Simulation summary

When a neutral vacant In site in CuPt-ordered In₀.₅Ga₀.₅As [R3m] (28 atoms per supercell, pure elements as reference) is calculated with SevenNet-0+D3(BJ) (machine-learned potential), the formation energy is 1.6 eV.

When GaAl2P2N [Imm2] is calculated with PBEsol, the lattice constant a is 3.612 Å, the lattice constant b is 3.662 Å, the lattice constant c is 15.16 Å, the density is 3.307 g/cm³, the mean distance to the nearest neighbour is 2.164 Å and the shortest distance between two atoms is 1.991 Å.

When substitutional Zn on the In site in corundum-type In₂O₃ (1/12 substitution) is calculated with PBEsol (remark: doubtful), the theoretical widest gap near the Fermi level is 0.980 eV. When undoped In2O3 (corundum (α), R-3c) is measured, the optical gap is 3.7 eV.

When the (100) surface of SiGeO4 [P-421m] (4.4 Å film) is calculated with HSE06@PBE, the theoretical band gap is 5.6 eV.

We ran PBE+D3(BJ) on Cd2Al4Se3S5 [Cm] (remark: doubtful: it includes the strain energy of another functional's geometry) and found that its energy of mixing from CdAl2S4 and CdAl2Se4 in the I41/amd structure is 13.02 meV/atom.

When substitutional Ir on the Ru site in skutterudite LaP₁₂Ru₄ (1/8 substitution) is calculated with r2SCAN, the density of states within about 0.4 eV of the Fermi level is 0.176 states/eV per atom.

When rhombohedral ordered In₀.₅Ga₁.₅O₃ [R3] is calculated with MACE-MPA-0+D3(BJ) (machine-learned potential), the formation energy is -2.0 eV/atom.

When tetragonal C₂TaTi [P4/mmm] is calculated with PET-MAD-S 1.6 (machine-learned potential), the formation energy is -0.9 eV/atom.

We ran PBE on monoclinic Lu₃Mg₂Y [C2] and found that its density of states within about 0.4 eV of the Fermi level is 1.300 states/eV per atom and its energy of mixing from MgY2 and MgLu2 in the R32 structure is 3.310 meV/atom.

We ran PBE on a neutral In vacancy (site 2 of 2) in a sheet of BiIn2SbTe6 (20-atom cell) (remark: doubtful: the moment doesn't fit the electron count, so bands are partly filled on this k-mesh) and found that its net spin moment of the cell is 0.534 μB and its largest spin moment on one atom is 0.025 μB.

We ran PBE+D3(BJ) on gamma-GaSe [R3m] and found that its lattice constant a is 3.773 Å, its lattice constant c is 23.76 Å, its density is 5.056 g/cm³, its mean distance to the nearest neighbour is 2.460 Å and its mean spacing of the layers is 7.920 Å. Experimentally, it has a = 3.755, c = 23.92 Å (3-layer polytype). Experimentally, GaSe (hexagonal, P63/mmc) has a density of 5.03 g/cm³.

When a (0001) film of Al2O3 (about 9 Å thick, with Sc for the outermost Al) is calculated with PBEsol, the ionization potential is 2.9 eV.

We ran LDA on a freestanding sheet of monoclinic NbPdS₆Ta [Cm] (1L nanosheet) (remark: doubtful: it includes the strain energy of another functional's geometry) and found that its formation energy is -1.0 eV/atom.

We ran PBE+D3(BJ) on a neutral vacant Ca site in orthorhombic CaHg [Cmmm] (biaxially strained by +1% in the (110) plane, supercell of 32 atoms, mercury-rich) (remark: doubtful: it includes the strain energy of another functional's geometry) and found that its formation energy is 1.1 eV.

We ran PBE+D3(BJ) on a freestanding sheet of monoclinic NbS₂Se₂W [Cm] (4L) and found that its cleavage energy is 0.7 J/m2.

When monoclinic Al₂GaInP₄ [Pm] is calculated with GFN1-xTB (tight binding), the shear modulus (Hill average) is 33.39 GPa, the Young's modulus (Hill average) is 86.53 GPa, the Poisson's ratio (Hill average) is 0.296, the Vickers hardness (empirical estimate) is 5.041 GPa, the longitudinal speed of sound in a polycrystal is 5.901 km/s and the transverse speed of sound in a polycrystal is 3.177 km/s.

When a freestanding sheet of ordered CdBr₁.₅Cl₀.₅ is calculated with PBE, the electron affinity is 4.2 eV.

When substitutional Bi on the Si site in thortveitite-type In₂O₇Si₂ (1/6 substitution) is calculated with HSE06@PBE, the theoretical widest gap near the Fermi level is 1.455 eV, the theoretical gap between filled and empty levels is 1.354 eV, the net spin moment of the cell is 1 μB and the largest spin moment on one atom is 0.170 μB.

When a freestanding sheet of InTe is calculated with HSE06@PBE, the theoretical band gap is 2.3 eV.

When the orthorhombic ordered In₀.₂Ga₀.₈As(100) surface [Imm2] (8.3 Å thick) is calculated with HSEsol, the ionization potential is 5.4 eV.

We ran PET-OMat-S (machine-learned potential) on monoclinic AlGa₂Li₂Sn [Cm] and found that its bulk modulus is 43 GPa.

When a neutral Ti vacancy in ZrTi2 [P6/mmm] (36-atom cell, Zr-rich) is calculated with PBE (remark: doubtful: it includes the strain energy of another functional's geometry), the formation energy is 1.4 eV.

We ran RPBE on the tetragonal ordered Hf₀.₅Zr₀.₅O₂(110) surface [I4₁/a] (3.6 Å thick) and found that its electron affinity is 2.1 eV.

We ran PBEsol on the orthorhombic CaH₄Pb(100) surface [Pmn2₁] (5.4 Å thick) and found that its ionization potential is 3.4 eV.

We ran PBEsol on orthorhombic MoNbS₄ [Pmn2₁] and found that its volume is 17 Å³/atom.

When the (11-20) surface of InAlPAs [R3m] (10.1 Å film) is calculated with HSE06, the theoretical band gap is 1.4 eV.

When a freestanding sheet of rhombohedral CrSiTe₃ [R-3] (2L) is calculated with HSE06, the electron affinity is 4.2 eV.

When orthorhombic AlB₂GaN₄ [Amm2] is calculated with PBEsol, the electron effective mass is 0.50 m_e.

We ran PBEsol on LaFeSi [P4/nmm] and found that its formation energy is -0.6 eV/atom.

We ran PBEsol on the rhombohedral CGeSi₂(11-20) surface [R3m] (6.9 Å thick) and found that its density of states within about 0.2 eV of the Fermi level is 0.287 states/eV per atom.

When neutral antisite As on the In sublattice (next to 1 As and 3 Sb) in CuPt-ordered InAs₀.₅Sb₀.₅ [R3m] (28-atom supercell) is calculated with HSE06, the net spin moment of the cell is 0.000 μB and the largest spin moment on one atom is 0.000 μB.

We ran SevenNet-0 (machine-learned potential) on the monoclinic Ge₂NiPt(010) surface [P2₁/m] (7.2 Å thick) and found that its surface energy is 0.9 J/m2.